DFT results

- ordered W0.5Mo0.5S0.25Se1.75 in P3m1, #156: GFN1-xTB (tight binding) volume 19.0 Å³ per atom
- SnPb in F-43m, #216: PBEsol computed band gap 0.00 eV
- Hf4ZrN5 in R-3m, at 3 GPa: LAK density of states within about 0.2 eV of the Fermi level 0.289 states/eV per atom
- ordered Ga0.6In0.4N in R-3m, #166: PBE shear modulus (Hill average) 94.72 GPa, Young's modulus (Hill average) 242.6 GPa, elastic constant C11 327.5 GPa, elastic constant C12 141.8 GPa, elastic constant C13 79.76 GPa
- AlInO3 in R-3c, #167: PBEsol (remark: without LO-TO splitting) highest zone-center phonon frequency 703 cm⁻¹
- W2GdLaN6 in Amm2, #38: PBE+U net magnetic moment 0.70 μB per atom
- BaAg2S2 in P-3m1: PBE density 5.639 g/cm³, mean distance to the nearest neighbour 2.777 Å, lattice constant a 4.417 Å, lattice constant c 7.272 Å, mean distance from the S site to its 7 nearest neighbours 2.890 Å [measured: a = 4.386, c = 7.194 Å (X-ray diffraction)]
- In2AgLiSe4 in I-4, #82: PBE (remark: doubtful: it includes the strain energy of another functional's geometry) formation energy -0.64 eV per atom
- Mn2Sb2O5 in P-3m1, #164: SCAN net magnetic moment 1.11 μB per atom
- ordered AlP0.8As0.2 in Cm, #8: PBEsol (remark: doubtful) mean electron effective mass 0.32 electron masses
- lautite (CuAsS): PBE+D3(BJ) density of states within about 0.4 eV of the Fermi level 0.094 states/eV per atom
- ZnCoSiO4 in Imma, #74, -1% biaxial strain parallel to (100): PBEsol longest distance from Co to its first shell of neighbours 1.985 Å, strain normal to the (100) plane 0.758 %